First-principles data

Rb5NbO4F2 [#38]
functional: r²SCAN
formation energy: -2.5 eV atom⁻¹

Ca2NiGe3 [Fmmm]
functional: r²SCAN
formation energy: -0.6 eV atom⁻¹

LaMg2PtGa [#107]
functional: r²SCAN
formation energy: -0.7 eV atom⁻¹

La3Cu2 [#127]
functional: r²SCAN
formation energy: -0.1 eV atom⁻¹

Eu2VO4(CO3) [#2]
functional: r²SCAN
formation energy: -2.8 eV atom⁻¹

C12H22CdN4O14 [#2]
functional: r²SCAN+rVV10
formation energy: -0.7 eV atom⁻¹

Ba3GeSe4 [#31]
functional: r²SCAN+rVV10
formation energy: -1.8 eV atom⁻¹

ordered Ta0.5Nb0.5Ir3 [#123]
functional: r²SCAN
formation energy: -0.7 eV atom⁻¹

PdIn [#12]
functional: r²SCAN
formation energy: -0.6 eV atom⁻¹
experiment: PdIn (Pm-3m): formation enthalpy -122.8 kJ/mol (powder, 320 K, liquid-tin solution calorimetry)

BaPb2S3 [Immm]
functional: r²SCAN+rVV10
formation energy: -1.3 eV atom⁻¹

HfCr6P4 [#187]
functional: r²SCAN
formation energy: -0.6 eV atom⁻¹

In3Zr3TiSe8 [#166]
functional: r²SCAN+rVV10
formation energy: -1.1 eV atom⁻¹

ordered Rb0.5K1.5InBr3 [#12]
functional: r²SCAN+rVV10
formation energy: -1.5 eV atom⁻¹

Ba2IrO6 [Fm-3m]
functional: r²SCAN
formation energy: -1.7 eV atom⁻¹

BaNpVO6 [#149]
functional: r²SCAN+U
formation energy: -2.9 eV atom⁻¹

Tl2PbNpCl8 [#10]
functional: r²SCAN+rVV10
formation energy: -1.6 eV atom⁻¹

HfZrFeRh [#216]
functional: r²SCAN
formation energy: -0.5 eV atom⁻¹

Tl2YInBr6 [#146]
functional: r²SCAN+rVV10
formation energy: -1.4 eV atom⁻¹

Cs2PbBrCl3 [#107]
functional: r²SCAN+rVV10
formation energy: -1.9 eV atom⁻¹

Pt2SnBi2 [#11]
functional: r²SCAN+rVV10
formation energy: -0.3 eV atom⁻¹

YMg2In [#123]
functional: r²SCAN
formation energy: -0.3 eV atom⁻¹

Ta4Nb4Au [#139]
functional: r²SCAN
formation energy: -0.1 eV atom⁻¹

K2NaP [#194]
functional: r²SCAN+rVV10
formation energy: -0.4 eV atom⁻¹

V4Cr3Fe2 [#164]
functional: r²SCAN
formation energy: 0.0 eV atom⁻¹

ordered ScIn1.5Ga1.5 [#47]
functional: r²SCAN
formation energy: -0.4 eV atom⁻¹

Rb3Sc2UTe6 [#12]
functional: r²SCAN+rVV10
formation energy: -1.4 eV atom⁻¹

MnFeSi [#189]
functional: r²SCAN
formation energy: -0.3 eV atom⁻¹

Hg2TeO5 [Pna21]
functional: r²SCAN
formation energy: -0.7 eV atom⁻¹

Ni9CuGa2 [P4/mmm]
functional: r²SCAN
formation energy: -0.2 eV atom⁻¹

UTe2Br2 [#12]
functional: r²SCAN+rVV10
formation energy: -1.1 eV atom⁻¹

YPtP [#194]
functional: r²SCAN
formation energy: -1.5 eV atom⁻¹

Na3CeMn2Se6 [#12]
functional: r²SCAN
formation energy: -1.3 eV atom⁻¹